G0W0+BSE gives MgBe3Se4 [#215] a 589 nm refractive index with excitonic contributions included of 2.443. HSE06+D3(BJ) predicts that AgCuS [#46] has a calculated VBM–CBM gap of 1.13 eV. When AgCuS (room-temperature orthorhombic (beta), Cmc21) is measured, the band gap is 0.9 eV (optical diffuse reflectance). r2SCAN0 predicts that Mg2CdZn2Se5 [#119] has a calculated VBM–CBM gap of 3.44 eV. PET-OMat-S (machine-learned potential) predicts that KTlZn2P2 [P-3m1] has a lowest zone-center optical phonon frequency (negative if imaginary) of 40.10 cm^-1. PBEsol predicts that K2CaTa2O7 [I4/mmm] has an E_form of -2.80 eV per atom. SCAN predicts that Ag2MnCl4 [#82] has a maximum atom-resolved spin moment of 4.374 μ_B. CAM-B3LYP gives C10H14MgN4O8 [#2] (+1.5% equibiaxial strain in (001), other strain components zero) a calculated minimum direct energy gap of 8.107 eV. HSE06 predicts that Y3NbO7 [#62] (with the lattice vectors of La3NbO7) has a mean nearest-neighbour distance of 2.118 Å and an Y-site bond distance averaged over the first neighbor shell of 2.468 Å.